Computed values

According to revM11, KNaTl2I4 [P2/m] (+1.5% uniaxial strain along [100]) has a calculated energy gap of 7.7 eV.
At the BLYP level, NiF3 [R-3c] (on the lattice of PdF3) (remark: without LO-TO splitting) shows a highest-frequency Γ mode without LO–TO splitting of 399 cm⁻¹.
According to HSE06, GaSb-I (+0.8% biaxial strain in the (111) plane) has a calculated energy gap of 0.7 eV. Measurements on unstrained GaSb (zinc blende, F-43m) find a band gap of 0.81 eV (0 K, low-temperature photoluminescence).
According to LDA, ordered Cs0.5Rb1.5Te [P-4m2] has a calculated smallest valence-to-conduction band gap at the same k-point of 1.615 eV.
According to r²SCAN, Rb2NaTa3O9 [P-3m1] has a density of 7.595 g/cm^3, an average nearest-neighbour interatomic distance of 2.165 angstrom, an a of 5.666 angstrom, a lattice parameter c of 6.926 angstrom and an avg. NN distance at the Rb site (12 neighbors) of 2.839 angstrom.
According to r²SCAN, ordered Sn0.2Si0.8 [C2/m] (on the lattice of GeSi4) has a calculated smallest valence-to-conduction band gap at the same k-point of 0.466 eV.
At the r2SCAN+SOC level, ScHfMo4 [F-43m] shows a formation energy from the elements of -0.1 eV/atom.
At the r²SCAN level, Mg2CdZnSe3S [Cm] shows a mean electronic dielectric constant ε_∞ of 5.057 and a polarization-averaged long-wavelength refractive index of 2.249.
At the r²SCAN level, ZrGe2O6 [P-31m] shows an a of 4.871 angstrom, a lattice parameter c of 4.579 angstrom, a density of 5.868 g/cm^3 and an average nearest-neighbour interatomic distance of 1.915 angstrom.
According to HSE06, Ta5Ru [Cmmm] has an atomic volume of 17 Å³ per atom.
According to r²SCAN, MgScGa2 [P4/mmm] has a DOS near E_F (about ±0.2 eV) of 0.276 states/eV per atom, a direction-averaged ω_p of 5.490 eV, a Drude plasma frequency for light polarized in the basal plane of 5.445 eV, a c-axis Drude plasma frequency of 5.580 eV, a ⟨ρλ⟩ (orientational average) of 14.74 10⁻¹⁶ Ω m² and an in-plane ρ_0 × λ (⊥ c) of 15.38 10⁻¹⁶ Ω m².
According to r²SCAN, BaCa2Sb2 [P-3m1] has a formation energy from the elements of -1.3 eV/atom.
At the mBEEF level, Al4LaY [F-43m] shows an atomic volume of 21 Å³ per atom.
At the PBEsol level, ordered Zr2Se0.5S0.5 [P-6m2] shows an electrical resistivity at 300 K of 85 uOhm cm.
According to LDA, Sr2Sc2InGa [Imma] has an atomic volume of 28 Å³ per atom.
At the rVV10 level, Sc3VO4Cl4 [Fmm2] shows an atomic volume of 18 Å³ per atom.
According to DD-r2SCANH+SOC, VFe4AlGe2 [R-3m] has a calculated energy gap of 0.6 eV.
According to PET-MAD-S 1.6 (machine-learned potential), CaSbO2Cl [P21/m] (-2% biaxial strain in the (001) plane) has an atomic volume of 19 Å³ per atom.
At the LDA (VWN) level, CuAu3Sn4Sb4 [P-43m] (remark: doubtful: it includes the strain energy of another functional's geometry) shows an E_mix (ref. AuSnSb and CuSnSb, both F-43m) of 7.946 meV per atom.
According to rev-vdW-DF2, HfRhCuSi2 [I-4m2] has a formation energy from the elements of -0.6 eV/atom.
According to HSE06, YRuCu [Imma] has a formation energy from the elements of -0.3 eV/atom.
At the r²SCAN level, Ir3Co [Pm-3m] (on the lattice of Ir3Rh) (remark: without LO-TO splitting) shows a highest-frequency Γ mode without LO–TO splitting of 155 cm⁻¹.
At the MACE-MPA-0 (machine-learned potential) level, CoPdPt2N [P4/mmm] (on the lattice of CoPdNi2N) (remark: without LO-TO splitting) shows a highest-frequency Γ mode without LO–TO splitting of 743 cm⁻¹.
According to r2SCAN+D4, Ba2In2O5 [I-42m] (remark: without LO-TO splitting) has a highest-frequency Γ mode without LO–TO splitting of 703 cm⁻¹.
According to HSE06, CrTe2 [P63/mmc] (remark: not the ground state; doubtful) has a calculated energy gap of 0.9 eV.
According to r²SCAN, TiWSi [P4/nmm] (on the lattice of TiVSi) has a DOS near E_F (about ±0.2 eV) of 0.505 states/eV per atom.
According to PET-OMat-S (machine-learned potential), Nb2PtAu [I4/mmm] has a VRH shear modulus G of 81.88 GPa, a Hill Young's modulus E_H of 215.5 GPa, an elastic stiffness constant C11 of 250.4 GPa, an elastic stiffness constant C12 of 161.4 GPa, an elastic stiffness constant C13 of 159.5 GPa and an elastic stiffness constant C33 of 299.6 GPa.
According to HSE06, Ca2MgNi2 [Immm] has a DOS near E_F (about ±0.2 eV) of 0.359 states/eV per atom.
At the r2SCAN+rVV10 level, Sr6HfO8 [Fm-3m] (remark: doubtful) shows a directionally averaged hole effective mass (harmonic mean) of 1.386 m0.
At the MS-B86bl level, Ba2PbF6 [Immm] (-0.8% biaxial strain in the (010) plane) shows a calculated smallest valence-to-conduction band gap at the same k-point of 5.669 eV.
According to PBEsol, ZrTi2O [Cmmm] has a DOS near E_F (about ±0.4 eV) of 0.616 states/eV per atom.
According to HSE06, TiCuAl [Imma] (remark: without LO-TO splitting) has a highest-frequency Γ mode without LO–TO splitting of 485 cm⁻¹.